r²SCAN0 run on Rb2MgCl4 (I4/mmm) finished: computed band gap = 7.44 eV
DD-RSH-CAM run on BeB2C2 (Cc) finished: computed band gap = 2.36 eV
HSE06+D3 run on tetragonal SiS2 (I-42d) finished: computed band gap = 3.83 eV
hybrid DFT (HSE06) run on LiSbSeS (Cc) finished: computed band gap = 0.98 eV
hybrid DFT (HSE06) run on Rb2SF6 (Pc) finished: computed band gap = 6.69 eV
hybrid DFT (HSE06) run on Ta2O5 (C2/m) finished: computed band gap = 3.83 eV [experiment: Ta2O5 (phase not stated): band gap = 3.9 eV]
PBE0 run on Ba3Mg2(CO3)4(C2O4) (C2) finished: computed band gap = 6.06 eV
DFT (r2SCAN) run on Li8Sm3Hg5 (C2) (remark: 4f levels left out) finished: computed band gap = 0.00 eV
hybrid DFT (HSE06) run on AuScO2 (P63/mmc) finished: computed band gap = 3.01 eV
r²SCAN+rVV10 run on Rb3AsTe4 (I-43m) finished: computed band gap = 0.47 eV
hybrid DFT (HSE06) run on NaAuSe2 (C2/m) finished: computed band gap = 0.00 eV
r²SCAN+rVV10 run on Tl2Au2P2Se6 (C2/m) finished: computed band gap = 1.12 eV
DFT (r2SCAN) run on Fe3C-type Pd3Si, treated as non-magnetic finished: computed band gap = 0.00 eV
hybrid DFT (HSE06) run on RbNi(SeH)Se (Cmce) finished: computed band gap = 1.96 eV
DFT (PBE) run on Sc2As (I4/mmm) finished: computed band gap = 0.00 eV
hybrid DFT (HSE06) run on TiO2 (P6222) finished: computed band gap = 5.11 eV [experiment: TiO2 (anatase, I41/amd): band gap = 3.2 eV (bulk value)]
hybrid DFT (HSE06) run on zinc-blende CuCl (F-43m) finished: computed band gap = 2.35 eV [experiment: band gap = 3.4 eV (direct)]
r²SCAN+D4 run on C4S6 (P-1) finished: computed band gap = 1.00 eV
hybrid DFT (HSE06) run on LaCuOS (P4/nmm) finished: computed band gap = 2.89 eV [experiment: band gap = 3.1 eV (ZrCuSiAs type, direct)]
DFT (r2SCAN) run on Sr2Cu9Ga8 (R-3m) finished: computed band gap = 0.00 eV
hybrid DFT (HSE06) run on KLiSi2O5 (P21) finished: computed band gap = 6.64 eV
hybrid DFT (HSE06) run on Li2HgCl4 (I-4) finished: computed band gap = 4.34 eV
DFT (r2SCAN) run on ScCrFeSi2 (Pbcm) finished: computed band gap = 0.19 eV
DFT (r2SCAN) run on Sr7NbSi2N9 (P21/m) finished: computed band gap = 2.02 eV
hybrid DFT (HSE06) run on 2H-NaTaS2 finished: computed band gap = 1.04 eV
DFT (r2SCAN) run on K2Fe3Se4 (Ibam) finished: computed band gap = 0.52 eV
hybrid DFT (HSE06) run on Tl2PtBrCl3 (Amm2) finished: computed band gap = 2.24 eV
hybrid DFT (HSE06) run on Na2PtH6 (P-31m) finished: computed band gap = 3.70 eV
hybrid DFT (HSE06) run on Al3BO6 (P-1) finished: computed band gap = 7.82 eV
DFT (r2SCAN) run on LuMgPd (P-62m) finished: computed band gap = 0.00 eV
hybrid DFT (HSE06) run on Cs2BeSiO4 (Imm2) finished: computed band gap = 6.34 eV
hybrid DFT (HSE06) run on NaBi3O4Cl2 (Amm2) finished: computed band gap = 3.53 eV [experiment: NaBi3O4Cl2 (alloy, I4/mmm): band gap = 3.04 eV (UV-vis diffuse reflectance)]